{"compound": "BaTe4O9", "space_group": "C2/c", "method": "revPBE+D3", "static dielectric constant": 19.9, "experiment": "BaTe4O9 (monoclinic): static permittivity = 17.5 (ceramic, microwave)"}
{"compound": "spinel Sc2ZnS4", "method": "r2SCANh", "theoretical E_gap [eV]": 1.56, "experiment": "optical gap = 2.1 eV (at 300 K, by optical measurement)"}
{"compound": "diopside (MgCaSi2O6)", "space_group": "C2/c", "method": "DFT-HSE06", "K0 [GPa]": 108, "experiment": "bulk modulus = 114 GPa (298 K, adiabatic)"}
{"compound": "InKSe2", "space_group": "C2/c", "method": "r2SCAN0", "cell volume per atom [Å³/atom]": 31.8, "experiment": "volume = 31.17 Å³/atom (diffraction)"}
{"compound": "Ga4Mn", "space_group": "Im-3m", "method": "LAK", "cell volume per atom [Å³/atom]": 18.7}
{"compound": "ReB4", "space_group": "P63/mmc", "method": "revPBE+D3", "K0 [GPa]": 331}
{"compound": "kesterite-type ZnCu2GeS4", "method": "r2SCAN+rVV10", "atomisation energy per atom [eV/atom]": 3.86}
{"compound": "rocksalt YbS", "method": "rVV10", "remark": "without LO-TO splitting", "highest optical phonon frequency at Γ [cm-1]": 217, "experiment": "zone-centre TO phonon = 203 cm⁻¹ (77 K, IR)"}
{"compound": "spinel In2CdO4", "space_group": "Fd-3m", "method": "MS2", "cell volume per atom [Å³/atom]": 13.9, "experiment": "volume = 13.75 Å³/atom (diffraction)"}
{"compound": "1T-VCl2", "method": "HSEsol", "spin magnetic moment μS on the vanadium atom [μB]": 2.44}
{"compound": "TiB", "space_group": "Pnma", "method": "vdW-DF3-opt2", "net spin moment [μB/atom]": 0.00}
{"compound": "inverse Heusler GaCoFe2", "method": "LAK", "spin magnetic moment μS on the iron atom [μB]": 3.00, "spin magnetic moment μS on the cobalt atom [μB]": 1.86}
{"compound": "GdPt", "space_group": "Pnma", "method": "PBE+D3", "spin magnetic moment μS on the gadolinium atom [μB]": 6.95}
{"compound": "V2Ni3O8", "space_group": "Cmce", "method": "LAK", "spin magnetic moment μS on the nickel atom [μB]": 1.67, "experiment": "ordered moment = 2.28 μB (single crystal, for Ni, 0.1 K, single-crystal neutron diffraction)"}
{"compound": "Ti4CdCu3O12", "space_group": "Im-3", "method": "PBE0", "ΔHf [eV/atom]": -2.24}
{"compound": "lorándite TlAsS2", "method": "DFT-PBEsol", "theoretical min. direct gap [eV]": 1.44, "experiment": "band gap = 2.25 eV (lorandite, single crystal, polarized optical spectroscopy)"}
{"compound": "AlOCl", "space_group": "Pmmn", "method": "rev-vdW-DF2", "ΔHf [eV/atom]": -2.55, "experiment": "formation enthalpy = -794.8 kJ/mol (powder, 298 K, solution calorimetry)"}
{"compound": "green phase CuSm2BaO5", "method": "revPBE", "ΔHf [eV/atom]": -2.46}
{"compound": "fluorite-type SrCl2", "method": "DFT (LDA)", "static dielectric constant": 7.2, "experiment": "static permittivity = 9.2 (fluorite, 298 K)"}
{"compound": "scheelite-type BaMoO4", "space_group": "I41/a", "method": "DFT-r2SCAN", "atomisation energy per atom [eV/atom]": 5.93}
{"compound": "olivine MgLiPO4", "method": "B3LYP", "theoretical min. direct gap [eV]": 7.82}
{"compound": "orthorhombic AlYO3", "method": "r2SCAN0", "ΔHf [eV/atom]": -3.71, "experiment": "formation enthalpy = -1813.4 kJ/mol (perovskite, 298 K)"}
{"compound": "Rh3Th", "space_group": "Pm-3m", "method": "LAK", "ΔHf [eV/atom]": -0.76, "experiment": "formation enthalpy = -321.7 kJ/mol, or -0.8335 eV/atom (cubic, 298 K)"}
{"compound": "VRu2Si", "space_group": "Fm-3m", "method": "r2SCAN+rVV10", "remark": "in its own antiferromagnetic order", "net spin moment [μB/atom]": 0.00}